DFT results

Task: estimate the DFT-LDA result for Zr₂TaC₃ (space group P-3m1).
Answer: average volume per atom 11.9 Å^3/atom

Task: estimate the SevenNet-l3i5 (machine-learned potential) result for TaNb₂C₃ (space group P-6m2).
Answer: average volume per atom 11.7 Å^3/atom

Q: What does r²SCAN give for TiIrBi (space group F-43m)?
A: The average volume per atom is 20.6 Å^3/atom.

Q: What does r²SCAN give for Sc₄Al₃Ga (space group Cm)?
A: The average volume per atom is 20.0 Å^3/atom.

Q: What does r²SCAN give for Zr5MoN6 (space group P-6m2)?
A: The average volume per atom is 11.7 Å^3/atom.

Task: estimate the r2SCAN+SOC result for AgRhPt2Al4 (space group P4mm).
Answer: average volume per atom 14.5 Å^3/atom

Q: What does B1WC give for stannite-type Cu₂CdSnS₄ (+3.6% uniaxial strain along [100])?
A: The average volume per atom is 20.8 Å^3/atom.

Task: estimate the r²SCAN result for WPt₂ (space group Immm).
Answer: average volume per atom 15.2 Å^3/atom

Q: What does r²SCAN give for Na₃MnH₆ (space group R-3) (-3.6% biaxial strain in the (11-20) plane)?
A: The average volume per atom is 10.1 Å^3/atom.

Task: estimate the DFT-LDA result for KAlSeTe (space group I2₁2₁2₁) (+2.4% uniaxial strain along [010]).
Answer: average volume per atom 30.6 Å^3/atom

Q: What does MACE-MPA-0+D3(BJ) (machine-learned potential) give for K₂NaVO₈ (space group I-42m)?
A: The average volume per atom is 14.1 Å^3/atom.

Task: estimate the PET-OMAD-S (machine-learned potential) result for Mg₂InGa₃O₈ (space group R-3m).
Answer: average volume per atom 11.1 Å^3/atom

Q: What does SevenNet-0+D3(BJ) (machine-learned potential) give for CdI2-type PtO₂?
A: The average volume per atom is 12.0 Å^3/atom.

Q: What does vdW-DF-C09 give for Cs₂NaHgF₆ (space group Fm-3m) (at 4 GPa)?
A: The average volume per atom is 16.2 Å^3/atom.

Task: estimate the GGA-PBEsol result for MgInAlO4 (space group R3m) (-1% uniaxial strain along [0001]).
Answer: average volume per atom 11.1 Å^3/atom

Task: estimate the PET-OMat-S (machine-learned potential) result for InGaAl2N4 (space group R-3m).
Answer: average volume per atom 9.9 Å^3/atom

Task: estimate the HSE06+D3(BJ) result for Ga2SeS (space group P1).
Answer: average volume per atom 22.3 Å^3/atom

Task: estimate the PET-MAD-S 1.6 (machine-learned potential) result for NbTa₃ (space group P4₂/mmc).
Answer: average volume per atom 18.5 Å^3/atom

Task: estimate the GGA-PBEsol result for B₂PAs (space group Pmc2₁).
Answer: average volume per atom 12.5 Å^3/atom

Task: estimate the DFT-LDA result for antiperovskite Mg₃NBi (at 10 GPa).
Answer: average volume per atom 15.1 Å^3/atom

Q: What does r²SCAN give for NiCuGa (space group Amm2)?
A: The average volume per atom is 14.0 Å^3/atom.

Q: What does PET-MAD-S 1.6 (machine-learned potential) give for LaPtSn (space group P-6m2)?
A: The average volume per atom is 25.4 Å^3/atom.
Experimentally, LaPtSn (Pnma) has a volume of 23.63 Å³/atom (diffraction).

Q: What does r²SCAN give for Ir₇Rh₂ (space group P-31m)?
A: The average volume per atom is 14.1 Å^3/atom.

Q: What does rVV10 give for GeAs₂STe₃ (space group R3m)?
A: The average volume per atom is 27.6 Å^3/atom.